{"formula": "ZrMoCoSi2", "sg": "I-4m2", "case": "+1% biaxial strain in the (001) plane, other dimensions held", "xc": "DFT-PBEsol", "magnetic moment [μB per atom]": 0.2}
{"formula": "Co3Cu", "sg": "Cmmm, orthorhombic", "xc": "DFT-PBEsol", "magnetic moment [μB per atom]": 1.2}
{"formula": "CaFeO2", "sg": "P4/mmm, tetragonal", "xc": "DFT-PBEsol", "magnetic moment [μB per atom]": 0.7}
{"formula": "Fe6GaBi", "sg": "P-6m2, hexagonal", "xc": "r2SCAN+rVV10", "magnetic moment [μB per atom]": 2.0}
{"formula": "BaNiF4", "sg": "Cmc21, orthorhombic", "case": "-0.75% axial strain in the [100] direction", "xc": "vdW-DF", "magnetic moment [μB per atom]": 0.3}
{"formula": "hcp Ni", "sg": "P63/mmc, hexagonal", "case": "ε_biax = +3% in the (0001) plane", "lab value": "unstrained Ni (fcc, Fm-3m): saturation moment per atom 0.6 μB", "xc": "revPBE", "magnetic moment [μB per atom]": 0.7}
{"formula": "Mn2CoNi", "sg": "P4/mmm, tetragonal", "xc": "DFT-PBE", "magnetic moment [μB per atom]": 2.2}
{"formula": "Mn6Cu5Zn2", "sg": "I-42m", "xc": "DFT-PBE", "magnetic moment [μB per atom]": 0.0}
{"formula": "ZnNi2O4", "sg": "Fd-3m, cubic", "case": "ferromagnetic order", "xc": "DFT-PBE", "magnetic moment [μB per atom]": 0.3}
{"formula": "V6NiSi", "sg": "Pm-3, cubic", "xc": "DFT-PBE", "magnetic moment [μB per atom]": 0.2}
{"formula": "InMnO3", "sg": "P63/mmc, hexagonal", "xc": "DFT-PBEsol", "magnetic moment [μB per atom]": 0.8}
{"formula": "VFeCoGe", "sg": "F-43m, cubic", "case": "-0.75% axial strain in the [111] direction", "lab value": "unstrained VFeCoGe (alloy, Im-3m): saturation moment per atom 0.4481 μB (100 K, magnetization isotherm to 3 T)", "xc": "DFT-PBE", "magnetic moment [μB per atom]": 0.5}
{"formula": "V4SiSb2", "sg": "I4/mcm, tetragonal", "xc": "DFT-PBE", "magnetic moment [μB per atom]": 0.0}
{"formula": "Mn4Ga3Al", "sg": "Pmmm", "case": "on the lattice of Ti4Ga3Al", "xc": "DFT-PBEsol", "magnetic moment [μB per atom]": 1.4}
{"formula": "half-Heusler HoPtBi", "xc": "WC", "remark": "not the ground state", "magnetic moment [μB per atom]": 1.3}
{"formula": "BaTiN2", "sg": "P-6m2, hexagonal", "xc": "DFT (LDA)", "remark": "doubtful", "magnetic moment [μB per atom]": 0.1}